At the DFT (PBE) level, tetragonal SrFeH8 (strontium iron hydride) in P42/nmc, #137 shows a formation energy of -0.20 eV/atom.

At the DFT (PBE) level, hexagonal ThPtAs (thorium platinum arsenide) in P63/mmc, #194 shows a density of 12.67 g/cm³, an energy above competing phases of 1 meV/atom, a cohesive energy of 6.12 eV/atom and a states at Fermi level of 0.82 per eV per atom.

At the DFT (r2SCAN) level, monoclinic Na3MgNbO5 (sodium magnesium niobium oxide) in C2/m, #12 shows a density of 3.92 g/cm³, an energy above competing phases of 35 meV/atom and a cohesive energy of 5.07 eV/atom.

At the DFT (r2SCAN) level, ZnSO4 in P3121 shows a shear modulus of 17 GPa and a Young's modulus of 43 GPa.

At the hybrid DFT (HSE06) level, rhombohedral dipraseodymium trioxide in R-3c, #167 shows a volume of 17.2 Å³/atom. Experiment gives Pr2O3 (P321) a volume of 15.40 Å³/atom (diffraction).

According to r2SCAN+U+rVV10, orthorhombic MnFe2O2F4 in Pbcn, #60 has a formation energy of -2.41 eV/atom.

According to r2SCAN+D4, triclinic P4S16 in P-1, #2 has a volume of 26.6 Å³/atom.

At the DFT (PBE) level, rock-salt mercury(II) selenide shows a formation energy of -0.06 eV/atom. Experimentally, HgSe (F-43m) has a formation enthalpy of -43.3 kJ/mol.